DFT results

Formula & Space group & System & Method & Remark & Result & experiment \\
\hline
Sn$_{2}$PtSSe$_{5}$ & - & free-standing 2D crystal, in-plane ε$_{xx}$ = ε$_{yy}$ = +1.5% & PBE0@PBE & doubtful & electron affinity 4.28 eV & - \\
CdMgSSe & Cm, #8 & - & DFT-PBE & - & average Mg-site bond length (4 nearest neighbors) 2.550 Å & - \\
Co$_{2}$AgCu & P2/m, #10 & - & EAM (force field) & - & modulus of rigidity (Hill average) 42.73 GPa; Young's modulus E in the Hill approximation 116.4 GPa; isotropic Poisson ratio (VRH) 0.362; isotropic aggregate V$_{P}$ 4.643 km/s; transverse elastic wave velocity in the polycrystal 2.157 km/s; θ$_{D}$^el 307.0 K & - \\
MnZnO$_{2}$ & Cm, #8 & - & DFT-PBEsol & - & largest on-site spin moment 4.135 μB & - \\
In$_{3}$Sb$_{3}$SeTe$_{8}$ & Cm, #8 & - & PET-OMat-S+D3(BJ) (machine-learned potential) & - & modulus of rigidity (Hill average) 13.21 GPa; Young's modulus E in the Hill approximation 35.45 GPa & - \\
rutile TiO2 & P42/mnm & +1.5% shear strain between [100] and [001] & DFT (LDA) & - & energy relative to the unstrained structure 0.878 meV atom⁻¹; shearing stress 1.855 GPa & - \\
Ba3SnTi2O9 & Cmmm & - & PBEsol+U & - & calculated smallest valence-to-conduction band gap at the same k-point 2.685 eV & - \\
D022 VPd$_{3}$ & I4/mmm, #139 & - & CHGNet 0.3.0 (machine-learned potential) & - & cell volume per atom 14.8 Å³ per atom & volume = 14.34 Å³/atom (diffraction) \\